DFT results

At the DFT (PBE) level, CaWO$_{4}$ [I4$_{1}$/a] shows a volume of 13.6 Å³ per atom. In the lab, CaWO4 (I41/a) shows a volume of 13.03 Å³/atom (diffraction).

According to DFT-LDA, ordered Sn$_{0.5}$Si$_{0.5}$O$_{2}$(0 1 0) [Cmmm] (film thickness 6.4 Å) has a surface energy of 1.28 J/m².

According to DFT (PBEsol), a neutral Li interstitial in Cr2O3 [R-3c] (40-atom cell) (remark: doubtful) has a net spin moment of the cell of 0.002 μB and a largest spin moment on one atom of 2.085 μB.

At the DFT-LDA level, K$_{2}$SiO$_{3}$ [Cmcm] shows a formation energy of -2.63 eV per atom. When K2SiO3 (phase not stated) is measured, the formation enthalpy is -365.9 kcal/mol (298 K).

At the DFT-LDA level, the (110) surface of HfSiO4 [F-43m] (11.7 Å film) shows an ionization potential of 5.83 eV.

According to DFT (PBE), wurtzite InSb(10-10) (film thickness 16.2 Å) has a surface energy of 0.31 J/m².

At the DFT (PBE) level, Zn-site In (InZn) in ordered Mg$_{0.5}$Zn$_{0.5}$F$_{2}$ [Cmmm] (1 out of 4) (remark: doubtful: the moment doesn't fit the electron count, so bands are partly filled on this k-mesh) shows a net spin moment of the cell of 0.529 μB and a largest spin moment on one atom of 0.237 μB.

According to r2SCAN meta-GGA, a neutral Ca vacancy in Ca6BiSiN2 [Fm-3m] (40-atom cell) has a density of states within about 0.4 eV of the Fermi level of 0.588 states/eV per atom.

According to DFT (PBEsol), a neutral Si vacancy (VSi) (site 6 of 7) in SnGe$_{4}$Si$_{7}$ [P1] (24-site supercell, all Δμ = 0 relative to the elemental phases) (remark: doubtful: it includes the strain energy of another functional's geometry) has a formation energy of 1.66 eV.

According to HSE06@PBE, monoclinic KO$_{3}$Cl(0 1 0) [P2$_{1}$/m] (film thickness 8.4 Å) has an ionization potential of 7.71 eV.

At the r2SCAN meta-GGA level, Na$_{2}$MnTa$_{3}$O$_{8}$ [R3m] (remark: doubtful: it includes the strain energy of another functional's geometry) shows a formation energy of -2.52 eV per atom.

According to PBE+D3(BJ), SbNbN2Cl2 [R3m] has a volume of 17.3 Å³ per atom.

At the r2SCAN meta-GGA level, a substitutional Ni atom (NiPt) in fcc Pt (with 12.5% nickel) (remark: doubtful) shows a net spin moment of the cell of 2.981 μB.

According to DFT (PBEsol), Ag$_{3}$PS$_{3}$ [R3c] has a density of 5.343 g/cm³, a mean distance to the nearest neighbour of 2.264 Å, a lattice constant a of 10.38 Å, a lattice constant c of 9.010 Å and a mean distance from P to its 3 nearest neighbours of 2.155 Å.

According to HSE06@PBE, a sheet of alpha-SnS [Pnma] (3 layers) has an electron affinity of 3.24 eV. As measured, SnS (Pnma) has an electron affinity of 3.65 eV (single crystal, 300 K, XPS and IPES).

At the DFT (PBEsol) level, SnIn(0 1 0) [C2/m] (film thickness 8.4 Å) shows a work function of 4.03 eV.